DFT (PBE) predicts that In2ScTiO6 [I4/m] (on the lattice of La2ScTiO6) has a density of states at the Fermi level of 0.261 states/eV per atom.
DFT (r2SCAN) predicts that HfTiNbWN4 [P2/m] has a calculated band gap of 0.00 eV.
DFT (PBEsol) gives Ba3LaSi8 [Cmmm] a density of states within about 0.4 eV of the Fermi level of 0.528 states/eV per atom.
rigid-ion Morse (force field) predicts that Mn2NiO3 [P-3m1] has an elastic constant C44 of 88.21 GPa, a Poisson's ratio (Hill average) of 0.254, a longitudinal speed of sound in a polycrystal of 6.710 km/s, a transverse speed of sound in a polycrystal of 3.856 km/s and an elastic Debye temperature of 585.7 K.
DFT (PBEsol) predicts that Sr2CuO2Br [R-3m] has a lowest optical phonon at the zone centre (negative if imaginary) of 56.36 cm⁻¹, a mean electronic relative permittivity of 3.903, a long-wavelength refractive index (mean over directions) of 1.976 and a birefringence (extraordinary less ordinary index) of -0.066.
DFT (PBE) predicts that Be12Ta [I4/mmm] (remark: doubtful: it includes the strain energy of another functional's geometry) has a formation energy of -0.15 eV per atom.
GW (G0W0@PBE) gives HfSn3O8 [P-42m] a calculated band gap of 3.00 eV.
r2SCAN+rVV10 predicts that 1T-tantalum(IV) selenide [P-3m1] has a lowest optical phonon at the zone centre (negative if imaginary) of 149.0 cm⁻¹.
GW (G0W0@PBE) gives rutile zinc(II) fluoride a calculated smallest direct gap of 6.871 eV. When ZnF2 (P42/mnm) is measured, the band gap is 7.0 eV.
DFT (PBE) gives NaLiNi2O4 [C2/m] ((001) in-plane biaxial strain of +1%) a largest spin moment on one atom of 0.726 μB, an energy relative to the unstrained cell of 1.341 meV/atom and a mean in-plane stress, positive in tension of 2.210 GPa.
rVV10 gives Pb2LaNbO6 [Pmm2] a calculated band gap of 1.71 eV.
PBE+D3(BJ) predicts that TaW2MoSe8 [Pmm2] ((010) in-plane biaxial strain of +1%) has a longest distance from Se to its first shell of neighbours of 2.585 Å and a strain normal to the (010) plane of -0.341 %.
rev-vdW-DF2 predicts that germanium(II) selenide [Cmcm] has a density of 5.480 g/cm³, a mean distance to the nearest neighbour of 2.530 Å, a lattice constant a of 4.019 Å, a lattice constant b of 11.28 Å, a lattice constant c of 4.052 Å and a mean distance from the Ge site to its 5 nearest neighbours of 2.789 Å. Experimentally, GeSe (Pnma) has a density of 5.6 g/cm³.
DFT (LDA) gives Mg3Cd5O8 [Pm] (in the unit cell of Mg3Zn5O8) a calculated smallest direct gap of 0.695 eV.
DFT (PBEsol) predicts that TaNbCo6 [P4/mmm] has a density of states within about 0.2 eV of the Fermi level of 1.026 states/eV per atom.
hybrid DFT (HSE06) gives wurtzite InAs [P63mc] a calculated band gap of 0.18 eV. In the lab, InAs (wurtzite, P63mc) shows a band gap of 0.48 eV (nanostructure, 10 K, polarized photocurrent spectroscopy).
DFT (r2SCAN) gives wolframite-type scandium orthoniobate a longest distance from O to its first shell of neighbours of 2.199 Å.
PBE+U gives Mn3AsO4F3 [R3] a lattice constant a of 13.96 Å and a lattice constant c of 3.789 Å.
DFT (LDA) predicts that senarmontite (antimony sesquioxide) has an electron effective mass of 0.77 electron masses.
SevenNet-0 (machine-learned potential) predicts that AgBiGe2P4 [I-4] ((001) in-plane biaxial strain of +2%) has a volume of 24.0 Å³ per atom.
MACE-MPA-0 (machine-learned potential) gives Ba2ZrNbO6 [P4/mmm] a volume of 14.9 Å³ per atom.
DFT (PBE) gives calcium metavanadate [C2/m] (remark: doubtful) a hole mass (harmonic mean over directions) of 6.223 m_e.
DFT (PBE) gives K2CdSe2O6 [R-3m] ((0001) in-plane biaxial strain of +0.5%) a lattice constant a of 5.826 Å, a lattice constant c of 19.33 Å, a density of 3.896 g/cm³, a mean distance to the nearest neighbour of 1.996 Å, a shortest distance from O to its first shell of neighbours of 1.730 Å and a longest distance from O to its first shell of neighbours of 1.730 Å. In experiments on unstrained K2CdSe2O6 (R-3m), a = 5.697, c = 18.949 Å (298 K, diffraction).
DFT (PBEsol) gives FeCo4Ni [P3m1] a formation energy of 0.01 eV per atom.
DFT (PBE) gives PtPd5Si3 [Amm2] (uniaxial strain ε = +1.5% along [001]) a volume of 14.6 Å³ per atom.
DFT (PBE) predicts that PtNiGe2 [Pmc21] ((001) in-plane biaxial strain of +1.2%) has a lattice constant a of 3.651 Å, a lattice constant b of 6.147 Å, a lattice constant c of 5.519 Å, a density of 10.70 g/cm³, a mean distance to the nearest neighbour of 2.431 Å and a shortest distance from Ni to its first shell of neighbours of 2.415 Å.
DFT (LDA) predicts that NiCu [Pm-3m] has a volume of 10.4 Å³ per atom.
DFT (PBEsol) gives Ge2SiN4 [Cc] ((001) in-plane biaxial strain of -1.5%) a volume of 10.6 Å³ per atom.
DFT (PBE) predicts that W2CoNi [Pmmm] (in the unit cell of W2PtNi) has a mean distance to the nearest neighbour of 2.688 Å and a mean distance from the Co site to its 12 nearest neighbours of 2.740 Å.
DFT (PBE) predicts that NbTa2Si6 [C2/m] has a density of 7.782 g/cm³, a mean distance to the nearest neighbour of 2.686 Å, a lattice constant a of 8.857 Å, a lattice constant b of 3.289 Å, a lattice constant c of 9.832 Å and a β of the conventional cell of 111.7 °.
DFT (PBEsol) gives Nb2TiVO8 [Cmm2] a density of states within about 0.4 eV of the Fermi level of 0.437 states/eV per atom, a spin polarisation near the Fermi level of 53.12 % and a largest spin moment on one atom of 1.459 μB.
DFT (PBEsol) predicts that Ge3SiO8 [Cmmm] (+3% biaxial strain in the (001) plane) has a static dielectric constant of 17.3.